Within r2SCAN, RbLiS (space group P6_3/mmc) (lattice fixed to that of KLiS) is found to have a compression modulus of 43 GPa. AlB3N3P (space group Imm2) was studied in rev-vdW-DF2, where its orientationally averaged effective hole mass (harmonic average) equals 0.555 m0. tetragonal BaTiO3 (space group P4mm) (lattice fixed to that of PbTiO3) was studied in B3PW91, where its computed band gap equals 3.58 eV. When unstrained BaTiO3 (tetragonal, P4mm) is measured, the band gap is 3.2 eV (approximate). Within MACE-MPA-0 (machine-learned potential), CoPt2Ni (space group Pmmm) is found to have a compression modulus of 230 GPa. Within PBE, tetragonal PbTiO3 (space group P4mm) (remark: doubtful: it relaxed to a cell whose proportions differ from the given one's by over 8%) is found to have a volume per atom of 13.9 Å^3/atom. In the lab, it shows a volume of 12.68 Å³/atom (298 K, diffraction). Within EAM (force field), W2CoPt (space group Pmm2) (under 2 GPa pressure) is found to have a volume per atom of 15.2 Å^3/atom. InGaAlN3 (space group Cm) ((010) plane strained biaxially by -1.2%) was studied in revPBE, where its orientationally averaged effective hole mass (harmonic average) equals 0.580 m0. Within PBE, WMoIrAg (space group Pmm2) is found to have a volume per atom of 15.6 Å^3/atom. InAlPAs (space group P3m1) ((0001) plane strained biaxially by +0.5%) was studied in PBEsol, where its volume per atom equals 24.3 Å^3/atom. ThCr2Si2-type PrCo2Si2 was studied in PBE, where its volume per atom equals 15.3 Å^3/atom. CeCrAsS (space group P4/nmm) was studied in PBEsol, where its magnetization M equals 0.00 Bohr magnetons per atom. HfNbTi2O8 (space group Cmm2) (under 5 GPa pressure) was studied in PBEsol (remark: doubtful), where its mean density of states in a window of roughly ±0.4 eV centred on EF equals 0.348 states/eV per atom and its spin polarization around the Fermi energy equals 31.89 %. layered perovskite Sr2Nb2O7 (space group Cmc2_1) ((100) plane strained biaxially by -1.5%) was studied in r2SCAN, where its computed band gap equals 3.12 eV. In experiments on unstrained Sr2Nb2O7 ((110) layered perovskite, Cmc21), the band gap is 4.1 eV. Within LDA, PbSiPAs (space group R3m) (under 2 GPa pressure) is found to have a mean Fermi speed of 10.77 10⁵ m/s. Within PBEsol, AgLiCl2 (space group R-3m) is found to have an orientationally averaged effective hole mass (harmonic average) of 0.965 m0. Mg2ScTa (space group Pmm2) ((001) plane strained biaxially by +1.6%) was studied in PBE, where its mean density of states in a window of roughly ±0.2 eV centred on EF equals 0.919 states/eV per atom. VNbO4 (space group I-4m2) (alternating spin-up and spin-down (110) planes) was studied in PBEsol, where its magnetization M equals 0.00 Bohr magnetons per atom. SnSi4Ge5 (space group R3m) (+2% biaxial strain in the (11-20) plane) was studied in PBE, where its volume per atom equals 24.2 Å^3/atom. Within PBEsol, SnGeSi4 (space group Imm2) ((001) plane strained biaxially by -2.25%) (remark: doubtful: the gap is so narrow that the bands may be crossed or inverted) is found to have a computed Eg^dir of 0.280 eV. Within PBE, hcp Ir (space group P63/mmc) (-3% biaxial strain in the (0001) plane, other dimensions held) is found to have an average nearest-neighbour interatomic distance of 2.667 angstrom, a d_min(Ir–first shell) of 2.667 angstrom and a maximum distance from Ir to its first-shell neighbors of 2.708 angstrom. Within SCAN, Zr3VCN3 (space group Amm2) is found to have a magnetization M of 0.20 Bohr magnetons per atom. rutile HfO2 ((001) plane strained biaxially by -3%) was studied in PET-OMat-S (machine-learned potential) (remark: without LO-TO splitting), where its ω_max(Γ) equals 832 cm^-1. As measured, unstrained HfO2 (P21/c) has a highest zone-centre phonon of 773 cm⁻¹ (Raman scattering). Within PBE, ZrTiTe4 (space group P-3m1) is found to have a mean density of states in a window of roughly ±0.2 eV centred on EF of 0.403 states/eV per atom. Within PBE, Li16Ta2N8O (space group R-3) ((0001) biaxial strain, ε∥ = +1.5%, ε⊥ = 0) is found to have an orientationally averaged effective hole mass (harmonic average) of 2.872 m0, an energy difference ΔE with respect to the unstrained lattice of 2.256 meV per atom and a mean in-plane stress (negative in compression) of 2.799 GPa. ZrTiWSi6 (space group P2) ((001) plane strained biaxially by +1.5%) was studied in PBEsol, where its volume per atom equals 14.7 Å^3/atom. Within vdW-DF-cx, SnSTe (space group P3m1) (at 4 GPa) is found to have a volume per atom of 24.1 Å^3/atom. RuAl2 (space group I4/mmm) was studied in PBE, where its elastic constant C44 equals 162.4 GPa, its polycrystalline Poisson's ratio ν (Hill average) equals 0.207, its polycrystalline longitudinal sound velocity equals 7.312 km/s, its polycrystalline transverse sound velocity equals 4.442 km/s and its Debye temperature from elastic constants equals 605.4 K. When RuAl2 (orthorhombic TiSi2 type, Fddd) is measured, the Debye temperature is 520 K (ceramic, from elastic constants, ultrasonic pulse echo). Ga3AlSb4 (space group Amm2) (under uniaxial strain of +2% in the [010] direction) was studied in PBE, where its volume per atom equals 30.6 Å^3/atom. Sr2FeO3F (space group P4/nmm) ((001) plane strained biaxially by -0.5%) was studied in PBE, where its computed band gap equals 0.00 eV. Within PBE+D4, zinc blende AgI ((001) plane strained biaxially by -1.5%) is found to have an average electronic part of the relative permittivity of 5.111 and a n∞ (orientational average) of 2.261. In the lab, unstrained AgI (sphalerite, F-43m) shows a refractive index of 2.22 (at 589 nm). In the lab, unstrained AgI (zinc blende, F-43m) shows an electronic permittivity of 4.72. L12 Ag3Au (space group Pm-3m) was studied in EAM (force field), where its GH equals 34.29 GPa, its aggregate Young's modulus Y (VRH) equals 93.40 GPa, its elastic constant C11 equals 137.2 GPa, its elastic constant C12 equals 100.6 GPa, its elastic constant C44 equals 52.18 GPa and its polycrystalline Poisson's ratio ν (Hill average) equals 0.362. Ti (space group P6/mmm) was studied in PBE, where its Debye temperature from elastic constants equals 477.9 K. In the lab, Ti (hcp, P63/mmc) shows a Debye temperature of 420 K (determined near 4 K).